crystal; symmetry; system; method; remark; result; observed
rhombohedral PbSnO3; R-3, no. 148; P = 10 GPa; vdW-DF2; doubtful: it relaxed to a cell whose proportions differ from the given one's by over 8%; theoretical direct band gap 2.087 eV; PbSnO3 (Fd-3m) at ambient pressure: band gap = 2.8 eV (powder, UV-vis diffuse reflectance)
KMnBiCl6; P312; spins alternating (10-11) planes; HSEsol; -; maximum atom-resolved spin moment 4.570 μ_B; -
tetragonal Ba2FeF6; I4/mmm, no. 139; (101)-layered antiferromagnetic order; DFT-PBEsol; -; magnetic moment per atom 0.00 Bohr magnetons per atom; -
Ti3Cu2In3; P-62m; +1.6% biaxial strain in the (0001) plane; DFT-HSE06; -; magnetic moment per atom 0.12 Bohr magnetons per atom; -
trigonal Sr3Ag2Zn2Sb4; P-3m1, no. 164; -; DFT-PBEsol; -; "N(E) within ~0.4 eV of E_F 0.113 states/eV per atom; Voigt–Reuss–Hill shear modulus 22.74 GPa; Hill-averaged Young's modulus 58.92 GPa; elastic stiffness c11 102.4 GPa; elastic stiffness c12 42.42 GPa; elastic stiffness c13 26.91 GPa"; -
cubic Cs2InBiBr6; Fm-3m, no. 225; (001) plane strained biaxially by -1%; GW (G0W0@r2SCAN); -; theoretical band-gap energy 1.61 eV; -
TiNbSi4; C2/m; +3% biaxial strain in the (001) plane, other dimensions held; DFT-r2SCAN; doubtful; strain energy per atom 23.44 meV per atom; -
trigonal HfPdNiAl; P-3m1, no. 164; -; SevenNet-0 (machine-learned potential); -; lowest zone-center optical phonon frequency (negative if imaginary) 70.00 cm⁻¹; -
WCoPt2; I4/mmm; spins alternating (001) planes; DFT-PBEsol; -; "N(E) within ~0.4 eV of E_F 1.132 states/eV per atom; maximum atom-resolved spin moment 0.002 μ_B; energy relative to the ferromagnetically initialized state 3.62 meV per Co atom"; -
orthorhombic Ni3Se2; Cmcm, no. 63; cell parameters taken from Ni3S2; SOGGA; -; N(E) within ~0.2 eV of E_F 0.626 states/eV per atom; -
monoclinic C6H8As2; P2_1/c, no. 14; P = 4 GPa; HISS+SOC; -; "theoretical direct band gap 1.829 eV; hole effective mass (harmonic mean over directions) 0.403 mₑ"; -
trigonal Mn2Fe3Al4; P-3m1, no. 164; -; PBEsol+SOC; -; magnetic moment per atom 0.71 Bohr magnetons per atom; -
trigonal In4Al2N3As3; P3m1, no. 156; -; MACE-MPA-0 (machine-learned potential); -; bulk elastic modulus 83 GPa; -
trigonal Ba3Mg2Cu2Sb4; P-3m1, no. 164; -; SevenNet-l3i5+D3(BJ) (machine-learned potential); -; lowest zone-center optical phonon frequency (negative if imaginary) 34.10 cm⁻¹; -
monoclinic C2H6Mg; P2_1/c, no. 14; cell parameters taken from C2H6Zn; G0W0+BSE; -; "E_b (lowest direct exciton) 0.689 eV; refractive index at 589 nm including excitonic effects 1.851"; -
orthorhombic CaPdPb4; Cmcm, no. 63; -; DFT (LDA); doubtful: it includes the strain energy of another functional's geometry; formation energy per atom -0.30 eV per atom; -
triclinic C12H4N2Se2; P-1, no. 2; -; rVV10; -; electron effective mass 1.61 mₑ; -
hexagonal FeCo4Pt; P6/mmm, no. 191; [0001], [11-20] shear strain component = +1.5%; PBEsol+DMFT; -; "largest persistent d-electron local moment in the paramagnet 2.384 μ_B; largest instantaneous d-shell magnetic moment 2.687 μ_B"; -
tetragonal AgPtCuAl5; P4mm, no. 99; cell parameters taken from CoPtCuAl5; OFR2; -; N(E) within ~0.2 eV of E_F 0.328 states/eV per atom; -
orthorhombic Se; C222_1, no. 20; -0.5% [100] uniaxial strain; r2SCAN+D3(BJ); doubtful: it relaxed to a cell whose proportions differ from the given one's by over 8%; "strain energy per atom 0.261 meV per atom; tension-positive uniaxial stress -0.211 GPa"; -
tetragonal Hg2Cd5S7; I-4m2, no. 119; -; SevenNet-0 (machine-learned potential); without LO-TO splitting; maximum zone-center phonon frequency (no LO-TO splitting) 266 cm⁻¹; -
CsRbNaAs; P63mc; at 1 GPa; DFT (LDA); doubtful: the gap is so narrow that the bands may be inverted; electron effective mass 0.11 mₑ; -
C6N6O3; P21; +2.25% biaxial strain in the (001) plane, other dimensions held; PBEsol+D3; -; theoretical band-gap energy 2.77 eV; -
Pb3HgSSe3; Pm; -; DFT-r2SCAN; -; "strong-absorption edge at α = 10 × 10⁴ cm⁻¹ 1.879 eV; optical reflectance for 589 nm light 36.17 %; 589 nm refractive index 3.843; extinction coefficient at 589 nm 0.792; 193 nm refractive index 1.317; extinction coefficient at 193 nm 1.558"; -